trigonal Cd1 Se1 (P3_221, #154) was studied in HSE06+D3, where its HSE06 maximum zone-center phonon frequency without the non-analytical term correction equals 210 cm^-1, its HSE06-calculated scattering efficiency S of the strongest Raman band above 50 cm⁻¹ equals 1973.3 10⁻⁹ per cm and steradian, its HSE06 area fraction of the strongest peak in the Raman spectrum equals 71 %, its total Raman scattering efficiency above 50 cm⁻¹ (HSE06, LO modes excluded) equals 2762.4 10⁻⁹ per cm and steradian and its HSE06 Raman shift of the most intense line equals 109 cm^-1.
Within r²SCAN+rVV10, a (013)-oriented orthorhombic Ca2 Cu1 Ni2 surface (Immm, #71) (nonmagnetic calculation) is found to have a workfunction of 3.3 eV.
Ag3SbS4 (Pmn21) (bands: hse06, direction: fastest, kelvin: 300, field: 20, length: 50, mass: 0.26) was studied in ensemble Monte Carlo (on r²SCAN's valleys corrected by HSE06, with an input set by hand) (remark: with an input chosen by hand), where its Monte Carlo electron mobility along the field equals 330 cm²/(V s).
Within r²SCAN+rVV10, NbMo5 (Cmmm) is found to have a density ρ of 9.99 g/cm³, a ΔE vs. competing phases of 0 meV per atom, a cohesive energy (E_coh) of 6.19 eV per atom and a DOS(EF) of 0.48 per eV per atom.
FeB-type HfSi was studied in r²SCAN, Reuss's bound at 300 K, where its r2SCAN Reuss-averaged bulk modulus at 300 K equals 153.8 GPa.
Measurements on CdTe (F-43m) find a volume of 34.01 Å³/atom (diffraction). cinnabar CdTe was studied in HSE06+D3, where its volume per atom equals 30 A^3/atom.
Within r2SCAN, La3Te (Pnma) is found to have an enthalpy of formation of -0.9 eV per atom.
α-FeSO4 was studied in r²SCAN+U, where its magnetic moment equals 0.0 μB per atom.